| Compound | Symmetry | Case | Functional | Remark | Result | lab value |
|---|---|---|---|---|---|---|
| Rb2PbSe2O8 | R-3m | - | mBJ | - | hole effective mass (harmonic mean over directions) 3.211 m₀ | - |
| Ba2IrO4 | I4/mmm | -0.5% biaxial strain in the (110) plane | HSE06 | - | calculated Eg 0.00 eV | Ba2IrO4 (I4/mmm): band gap = 0.11 eV (film, 295 K, optical absorption edge) |
| Cs2H2SSe | Pm | on the lattice of Rb2H2SSe | GGA-PBEsol | without LO-TO splitting | maximum zone-center phonon frequency (no LO-TO splitting) 2563 cm-1 | - |
| Cd2OTe | I-42d | +3% biaxial strain in the (001) plane, other dimensions held | HSE06 | doubtful | calculated Eg 0.34 eV | - |
| ZrWS2Te2 | P3m1 | - | rev-vdW-DF2 | - | lowest q = 0 optical phonon frequency ν_opt (minus sign if imaginary) 19.58 cm-1 | - |
| TiMo2SiC2 | P63/mmc | - | r²SCAN | - | density 6.896 g/cm³; average nearest-neighbor distance ⟨dNN⟩ 2.215 Å; cell parameter a 3.048 Å; length of lattice vector c 17.47 Å; mean distance d_avg of the 12 nearest atoms from the Si site 2.816 Å | - |
| Ni3Cu2Ge | Cmmm | - | HSE06 | - | K0 171 GPa | - |
| yttrium orthoaluminate | Pnma | +1.2% uniaxial strain along [100] | GGA-PBEsol | - | E_strain 1.053 meV per atom; applied uniaxial stress (σ > 0 for tension) 2.776 GPa | - |
| Zr5Hg | P4/mmm | - | MACE-MPA-0 (machine-learned potential) | - | cell volume per atom 22.8 A^3/atom | - |
| chalcopyrite zinc tin phosphide | I-42d | - | LDA | without LO-TO splitting | maximum zone-center phonon frequency (no LO-TO splitting) 361 cm-1 | - |
| NbMo5 | Cmmm | - | HSE06 | - | Debye temperature ΘD from the average sound velocity 472.7 K | - |
| Pt3Au | P4/mmm | - | EAM (force field) | - | cell volume per atom 15.6 A^3/atom | - |
| BaAl2SiSe6 | P1 | +2.4% biaxial strain in the (010) plane, other dimensions held | evGW0@PBEsol | - | calculated minimum vertical band gap 3.991 eV | - |
| Cs2Sn2BrCl5 | Cm | - | PET-MAD-S 1.6 (machine-learned potential) | - | lowest q = 0 optical phonon frequency ν_opt (minus sign if imaginary) -62.90 cm-1 | - |
| K2LiSb | R3m | - | PET-OMat-S (machine-learned potential) | without LO-TO splitting | maximum zone-center phonon frequency (no LO-TO splitting) 246 cm-1 | - |
| V5Pd | Cmmm | -1.5% uniaxial strain along [001] | MEAM (force field) | doubtful: it relaxed to a cell whose proportions differ from the given one's by over 8% | cell volume per atom 14.1 A^3/atom | - |
| K2CdSiSe4 | I-42m | on the lattice of K2CdSiTe4 | HSE06 | - | calculated minimum vertical band gap 2.719 eV | - |
| MgNdPtGe2 | I-4m2 | - | PET-OMat-S (machine-learned potential) | - | Voigt–Reuss–Hill shear modulus 48.56 GPa; E_VRH 124.0 GPa; elastic stiffness coefficient c11 151.0 GPa; elastic stiffness coefficient c12 55.36 GPa; elastic stiffness coefficient c13 66.23 GPa; elastic stiffness coefficient c33 154.5 GPa | - |
| Sc2CdSi2 | P4/mbm | - | HSE06 | - | lowest q = 0 optical phonon frequency ν_opt (minus sign if imaginary) 69.65 cm-1 | - |
| Nb2Ni3Co | R-3m | at 2.5 GPa | r²SCAN | - | cell volume per atom 12.5 A^3/atom | - |
| KIn2TaSe4 | I-42m | - | N12 | - | elastic stiffness coefficient c33 25.71 GPa; elastic stiffness coefficient c44 4.36 GPa; Γ-point frequency of the computational cell's topmost phonon branch 274.1 cm-1; Poisson's ratio (Voigt–Reuss–Hill average) 0.305; polycrystalline longitudinal sound velocity 2.349 km/s; isotropic aggregate VS 1.244 km/s | - |
| ScBi3Se2Te4 | Pm | - | r²SCAN+D3(BJ) | - | electron effective mass m* 0.25 m₀ | - |
| GaInAsBi | P3m1 | - | GGA-PBEsol | - | ΔEf -0.05 eV atom⁻¹ | - |
| Cu2PtNiAl2 | P4mm | - | HSE06 | - | lowest q = 0 optical phonon frequency ν_opt (minus sign if imaginary) 100.5 cm-1 | - |